r2SCAN+SOC gives Ba3Ag2Sn2 (C2/m, monoclinic) a theoretical bandgap of 0.00 eV.

PBEsol predicts that K2Na2ThO4 (001) (C2/m, monoclinic) (7.1 Å film) has a theoretical bandgap of 1.61 eV.

As measured, MgSiO3 (enstatite, Pbca) has a band gap of 8.8 eV (300 K, normal-incidence specular reflectance). HSE06 predicts that post-perovskite MgSiO3 has a theoretical bandgap of 7.10 eV.

HSE06 predicts that Sc5Rh6Ga (001) (Immm, orthorhombic) (6.7 Å film) has a theoretical bandgap of 0.00 eV.

HSE06 predicts that the (110) surface of MnPd4Al5 (P4/mmm) (4.3 Å film) has a theoretical bandgap of 0.00 eV.

r2SCAN predicts that Ir2PdSi2 (P4/mbm) has a theoretical bandgap of 0.00 eV.

In experiments on NbC (Fm-3m), the band gap is 0 eV (a metal, no gap). HSE12 gives NbC (P-6m2, hexagonal) a theoretical bandgap of 0.00 eV.

PBEsol predicts that La2CuAl6Si4 (R-3m, rhombohedral) has a theoretical bandgap of 0.00 eV.

HSE06 predicts that Y2ZnAl (Fm-3m, cubic) has a theoretical bandgap of 0.00 eV.

HSE06+D3(BJ) gives an isolated sheet of VSnSe4 (C2/m, monoclinic) (1 layer) a theoretical bandgap of 0.00 eV.

GLLB-SC gives BiSe2Cl4 (P-1, triclinic) a theoretical bandgap of 2.19 eV.

WC gives the (010) surface of CoPt3Ni2 (Cmmm) (17.0 Å film) a theoretical bandgap of 0.00 eV.

HISS predicts that Sn2Ge3Te5 (010) (Cm, monoclinic) (6.4 Å film) has a theoretical bandgap of 0.62 eV.

LC-ωPBE gives CaCu2SiSe3Te (Cm, monoclinic) a theoretical bandgap of 6.92 eV.

HSE06 predicts that the (001) surface of SrMgSn (Pnma) (13.1 Å film) has a theoretical bandgap of 0.43 eV.

Experiment gives bulk SnO2 (rutile, P42/mnm) a band gap of 3.8 eV (powder, UV-vis-NIR diffuse reflectance). SCAN predicts that tetragonal rutile SnO2 (101) (5.3 Å film) has a theoretical bandgap of 1.29 eV.

HISS predicts that TiNbMoCo (F-43m, cubic) has a theoretical bandgap of 0.00 eV.

HISS+SOC gives TaWMo (110) (I4mm, tetragonal) (13.5 Å film) a theoretical bandgap of 0.00 eV.

HSE06 gives Li2HgBr4 (I-4, tetragonal) a theoretical bandgap of 3.70 eV.

AM05 gives Zr2ZnC (Cmcm, orthorhombic) a theoretical bandgap of 0.00 eV.

HSE06 gives AlMg2SbO6 (R3, rhombohedral) a theoretical bandgap of 5.22 eV.

HSE06 gives SrIn5 (10-10) (P6/mmm, hexagonal) (17.9 Å film) a theoretical bandgap of 0.00 eV.

HISS predicts that SrZrPd2 (P4/mmm, tetragonal) has a theoretical bandgap of 0.00 eV.

r2SCAN predicts that a film, in (001) orientation, of Pd2Au5Ag2 (about 8 Å thick (on the ordered crystal's own axes), with Hg for the outermost Au) has a theoretical bandgap of 0.00 eV.